Simulation summary

## Ca₃Zn₂Ga in P4/mmm
DFT (LDA) results
remark: doubtful: it includes the strain energy of another functional's geometry
formation energy: -0.27 eV/atom

## HfFePtAl in F4̄3m
DFT (PBEsol) results
bulk modulus: 193 GPa

## Mg2Cd2STe3 in Cm, (010) surface, 11.1 Å film
DFT (PBEsol) results
EA: 3.79 eV

## TaPt₆Ga in P4/mmm, neutral vacancy on the tantalum sublattice (VTa), 32-atom cell
DFT (r2SCAN) results
average DOS within approximately ±0.4 eV of the Fermi level: 0.506 states/eV per atom

## MgZr₂In in I4/mmm, neutral hydrogen at an interstitial site (Hᵢ), 32-atom cell
r2SCAN-L results
average DOS within approximately ±0.4 eV of the Fermi level: 0.844 states/eV per atom

## ZnGeSbAs in I212121
DFT (PBEsol) results
cell volume per atom: 25.2 Å³/atom

## Y₆FeTe₂ in P6̄2m, selenium incorporated on the tellurium sublattice (SeTe), 1 in 6
SCAN+rVV10 results
average DOS within approximately ±0.4 eV of the Fermi level: 0.857 states/eV per atom
spin polarization around the Fermi energy: 9.13 %
net μ_spin per cell: 5.34 Bohr magnetons
largest local spin magnetic moment μ_spin: 2.509 Bohr magnetons

## CoCu₄Al₅ in C2/m
MACE-MPA-0 (machine-learned potential) results
cell volume per atom: 13.7 Å³/atom

## MoReS3Te in Pmn21, sheet, 4 layers
r2SCAN+D3(BJ)-ATM results
remark: doubtful
E_vac − E_F: 4.48 eV

## LiAlSi₂O₆ in C222, mercury incorporated on the aluminum sublattice (HgAl), 1 in 4
optB88-vdW results
net μ_spin per cell: 1 Bohr magnetons
largest local spin magnetic moment μ_spin: 0.214 Bohr magnetons

## YPd₄Ga₈ in I4/mmm, tin incorporated on the gallium sublattice (SnGa) (14-fold site), 3.12% Sn
DFT (PBEsol) results
average DOS within approximately ±0.4 eV of the Fermi level: 0.335 states/eV per atom

## yttrium disilicide in P6/mmm, tin incorporated on the silicon sublattice (SnSi), 1 in 16
SCAN results
remark: doubtful: it includes the strain energy of another functional's geometry
substitutional energy: 0.81 eV

## YZnPO in C2/m
MACE-MPA-0+D3(BJ) (machine-learned potential) results
cell volume per atom: 16.4 Å³/atom

## Na2TlPO4 in I-42m
DFT (r2SCAN) results
formation energy: -2.11 eV/atom

## Mo₂N₃(010) surface in Cm, 17.1 Å film
HISS results
ionisation energy: 4.27 eV

## ordered Hg₀.₅Zn₀.₅Te in I4̄2d, bismuth incorporated on the tellurium sublattice (BiTe), 1 in 16
vdW-DF-cx results
substitutional energy: 1.33 eV

## Mg₂CdHgTe₃Se in P1
DFT (r2SCAN) results
bulk modulus: 41 GPa

## MnPdTe₄, (010)-oriented film, about 8 Å thick ({11-20} on the underlying hexagonal axes), with Ni for the outermost Mn
DFT (r2SCAN) results
spin polarization around the Fermi energy: 1.09 %
largest local spin magnetic moment μ_spin: 3.323 Bohr magnetons

## Ba₃O₂(110) surface in I4₁md, 10.9 Å film
hybrid DFT (HSE06) results
average DOS within approximately ±0.2 eV of the Fermi level: 0.396 states/eV per atom

## Fe₃CoPtNi₅ in Pm
DFT (PBEsol) results
cell volume per atom: 11.2 Å³/atom

## ScHfZr₆ in Amm2, neutral hafnium on the scandium site (HfSc), 32-atom cell
DFT (PBEsol) results
average DOS within approximately ±0.4 eV of the Fermi level: 1.008 states/eV per atom

## Al₃B₄N₇ in R3m
mBJ results
calculated largest spacing between adjacent energy levels near the Fermi level: 4.583 eV
calculated energy separation between the highest filled and lowest empty states: 4.583 eV

## Ti2FeCoSb2 in R3m
DFT (PBEsol) results
elastic modulus C13: 116.2 GPa
elastic modulus C33: 214.5 GPa
elastic modulus C44: 72.04 GPa
largest local spin magnetic moment μ_spin: 0.751 Bohr magnetons
Poisson's ratio ν_H in the Hill approximation: 0.322
isotropic aggregate V_P: 5.510 km s⁻¹

## Pb3Sn2SeTe4 in I4/mmm, (110) surface, 9.5 Å film
optB88-vdW results
ionisation energy: 4.59 eV

## GaVO4 in Cmcm, (110) surface, 4.6 Å film
hybrid DFT (HSE06) results
ionisation energy: 9.50 eV

## Pb₄F₇I in Cmcm, neutral vacancy on the lead sublattice (VPb) (4-fold site), 24-atom cell, from the pure elements
DFT (r2SCAN) results
E_form: 5.69 eV

## Au8ZnAl2 in P-1
PET-OMAD-S (machine-learned potential) results
formation energy: -0.24 eV/atom

## Ag₂Cu₃Al₈ in Cmmm, neutral silver on the copper site (AgCu) (14-fold site), 26-atom cell
r2SCAN+rVV10 results
average DOS within approximately ±0.4 eV of the Fermi level: 0.234 states/eV per atom

## antipolar orthorhombic zirconium dioxide
hybrid DFT (HSE06) results
cell volume per atom: 11.2 Å³/atom
observed: ZrO2 (P21/c): volume = 11.74 Å³/atom (diffraction)

## Pd₃Ge in I4/mcm, silver incorporated on the palladium sublattice (AgPd) (13-fold site), 1 in 24
DFT (LDA) results
average DOS within approximately ±0.4 eV of the Fermi level: 0.304 states/eV per atom

## CsCl-type neptunium arsenide
DFT (r2SCAN) results
remark: doubtful
elastic modulus C11: 116.3 GPa
elastic modulus C12: 58.44 GPa
elastic modulus C44: -22.80 GPa

## bismuth sodium titanate in P4mm, neutral vacancy on the sodium sublattice (VNa), 40-atom cell, from the pure elements
WC results
remark: doubtful: it includes the strain energy of another functional's geometry
E_form: 4.46 eV